Simulation summary

Crystal & Space group & System & Theory & Remark & Mean atomic volume [A^3/atom] & experiment \\
\hline
In2O3 & P63/mmc & at 4 GPa & DFT-PBEsol & - & 13.1 & In2O3 (R-3c) at ambient pressure: volume = 12.61 Å³/atom (diffraction) \\
Ge4S3Te & R3m & - & DFT-r2SCAN & - & 25.3 & - \\
ZrNbGaC & P63mc & - & DFT-HSE06 & - & 15.4 & - \\
HfZrPd$_2$Cu$_2$Al$_2$ & P$\bar{4}$m2, no. 115 & - & DFT-PBEsol & - & 15.4 & - \\
SnSb$_2$Te$_4$ & R$\bar{3}$m, no. 166 & - & BEEF-vdW & - & 34.8 & volume = 31.94 Å³/atom (diffraction) \\
Cu$_2$HgTiS$_4$ & I$\bar{4}$2m, no. 121 & - & B1WC & - & 19.6 & - \\
NbVCo10 & C2/m & - & DFT-r2SCAN & doubtful & 11.4 & - \\
Hf$_3$Pt$_3$Ge$_2$C & I$\bar{4}$m2, no. 119 & - & PET-OMAD-S (machine-learned potential) & - & 18.0 & - \\